Pt [Fm-3m, #225], -1.2% isotropic strain within the (001) plane by r²SCAN -> resistivity times mean free path, ρλ (in the basal plane) 3.578 10⁻¹⁶ Ω m², resistivity times mean free path, ρλ (along c) 3.650 10⁻¹⁶ Ω m², energy relative to the unstrained cell 3.468 meV/atom, mean in-plane stress, positive in tension -3.267 GPa
zincblende GaP [F-43m, #216], +1% isotropic strain within the (001) plane by LDA -> volume 20 Å³/atom; vs experiment: unstrained GaP (F-43m): volume 20.24 Å³/atom (diffraction)
ThCr2Si2-type Co2LaSi2 [I4/mmm, #139] by LDA -> density of states within about 0.2 eV of the Fermi level 0.721 states/eV per atom
frankdicksonite (BaF2), at 7.5 GPa by PBEsol+D3(BJ) -> volume 17 Å³/atom; vs experiment: BaF2 (Fm-3m) at ambient pressure: volume 19.86 Å³/atom (diffraction)
zincblende AlN by PET-OMAD-S (machine-learned potential) -> shear modulus (Hill average) 114.9 GPa, Young's modulus (Hill average) 287.8 GPa, elastic constant C11 283.2 GPa, elastic constant C12 149.3 GPa, elastic constant C44 164.9 GPa, highest zone-centre vibration of the computed cell 696.4 cm⁻¹; vs experiment: AlN (P63mc): shear modulus 131 GPa; AlN (phase not stated): Young's modulus 320 GPa (298 K, sintered engineering ceramic, bending)
Sc2LuMg3 [P-3m1, #164] by GGA-PBEsol -> energy of formation 0.0 eV/atom
B1 RbCl by GGA-PBEsol -> shear modulus (Hill average) 8.39 GPa, Young's modulus (Hill average) 21.52 GPa, elastic constant C11 38.83 GPa, elastic constant C12 5.40 GPa, elastic constant C44 5.08 GPa; vs experiment: shear modulus 7.73 GPa (rock salt, 300 K, Hill average from single-crystal stiffnesses, ultrasonic pulse), Young's modulus 19.73 GPa (NaCl structure, polycrystal, 298 K, Voigt-Reuss-Hill average of single-crystal constants, from single-crystal elastic constants), C11 36.4 GPa (rocksalt), C12 6.09 GPa (single crystal, 259 K), C44 4.7 GPa (295 K)
SnMg4Ge [P4/mmm, #123] by revPBE -> energy of mixing from Mg2Ge and Mg2Sn in the Fm-3m structure 14.81 meV/atom
D022 Pd3Nb by GGA-PBE -> volume 16 Å³/atom; vs experiment: volume 14.90 Å³/atom (diffraction)
Al2PSb [P-4m2, #115] by GGA-PBE -> calculated band gap 0.6 eV
2H-SnS2, -1.6% isotropic strain within the (0001) plane by PBE+D3(BJ) -> lattice constant a 3.609 Å, lattice constant c 5.869 Å, density 4.586 g/cm³, mean distance to the nearest neighbour 2.567 Å, shortest distance from S to its first shell of neighbours 2.567 Å, longest distance from S to its first shell of neighbours 2.567 Å; vs experiment: unstrained SnS2 (CdI2 type, P-3m1): a = 3.65, c = 5.89 Å; unstrained SnS2 (P-3m1): density 4.5 g/cm³ (288 to 298 K)
SnCuLi2 [F-43m, #216] by GGA-PBEsol -> volume 15 Å³/atom; vs experiment: volume 15.49 Å³/atom (diffraction)
TlSe-type InTlTe2 by r²SCAN+rVV10 -> mean electron mass 0.17 m_e
Li3Na5Te4 [P-43m, #215] by PBEsol+D3(BJ) -> energy of formation -0.9 eV/atom
ScRu [Pm-3m], on the lattice of TiRu by AM05 -> bulk modulus 251 GPa
zincblende ZnS [F-43m, #216], +3% isotropic strain within the (001) plane by GGA-PBEsol (remark: without LO-TO splitting) -> top optical phonon 270 cm-1; vs experiment: unstrained ZnS (F-43m): highest zone-centre phonon 277.5 cm⁻¹ (16 K, Raman scattering)